First-principles data

r2SCAN+rVV10 run on LiMnSe₂ (No. 156) finished: ΔE_f = -0.82 eV/atom
DFT (r2SCAN) run on Mo₂NiRuP₂ (No. 189) finished: ΔE_f = -0.56 eV/atom
DFT (r2SCAN) run on NaPF₆ (No. 149) finished: net spin moment = 0.00 μB/atom
DFT-PBE run on Ni₉Ga (No. 38) finished: calculated density = 8.91 g cm⁻³, energy above the lowest-energy combination of other phases = 33 meV atom⁻¹, cohesive energy of the solid = 4.62 eV/atom, total DOS at the Fermi energy = 2.07 per eV per atom
DFT (r2SCAN) run on anti-Ruddlesden-Popper Ba₄Sb₂O (No. 139) finished: ΔE_f = -1.79 eV/atom
DFT (r2SCAN) run on PbCu2O3 (C2/c) finished: volume per atom = 13.6 Å³ per atom
DFT (r2SCAN) run on Ca₂V₃S₅ (No. 84) finished: volume per atom = 18.7 Å³ per atom
r2SCAN+U run on Zn₄Cr₃O₁₃ (No. 215) finished: ΔE_f = -1.61 eV/atom
hybrid DFT (HSE06) run on RuSi₄P₄ (No. 5) finished: calculated bandgap = 1.58 eV; vs experimental value: RuSi4P4 (P1): band gap 1.9 eV (powder, diffuse reflectance)
DFT (r2SCAN) run on Gd3CdN (Pm-3m) finished: net spin moment = 0.00 μB/atom
DFT-PBE run on BaTaO₂N (No. 152) finished: volume per atom = 14.2 Å³ per atom
PBEsol+U+V (U and V by linear response) run on RbCu3O4 (P4/mmm), element: Cu finished: maximum local magnetic moment (PBEsol+U+V) = 0.66 μ_B
DFT (r2SCAN) run on ThNi4Pt (Cmmm) finished: net spin moment = 0.23 μB/atom
r2SCAN+rVV10 run on Ir₃TeBr₇ (No. 8) finished: ΔE_f = -0.35 eV/atom
DFT (r2SCAN) run on Mn₂FeAs (No. 63) finished: volume per atom = 14.2 Å³ per atom
DFT-PBE run on AgO (No. 123) finished: calculated density = 7.65 g cm⁻³, energy above the lowest-energy combination of other phases = 279 meV atom⁻¹, cohesive energy of the solid = 2.64 eV/atom, total DOS at the Fermi energy = 0.76 per eV per atom; vs experimental value: AgO (P21/c): density 7.483 g/cm³ (298 K)
DFT (r2SCAN) run on RbBaGdH₆ (No. 189) finished: maximum magnetic moment on an individual atom = 6.89 μ_B, μ_0M = 0.00 T, energy change from FM to the most stable non-FM ordering = -5 meV per magnetic atom
DFT-PBE run on Nd₅Tl₃ (No. 140) finished: ΔE_f = -0.32 eV/atom
DFT (r2SCAN) run on Sr₂CuPtO₆ (No. 87) finished: volume per atom = 12.1 Å³ per atom
HSE06+D3 run on MnSbO₄ (No. 88) finished: volume per atom = 11.0 Å³ per atom
DFT (r2SCAN) run on Y₃Rh₂Si₃ (No. 63) finished: net spin moment = 0.00 μB/atom
DFT (r2SCAN) run on SrLaBiCl₂ (No. 156) finished: ΔE_f = -2.12 eV/atom
rev-vdW-DF2 run on Mg(OH)Cl (R3m) finished: volume per atom = 12.8 Å³ per atom
DFT (r2SCAN) run on Y₅ScO₉ (No. 8) finished: calculated bandgap = 4.42 eV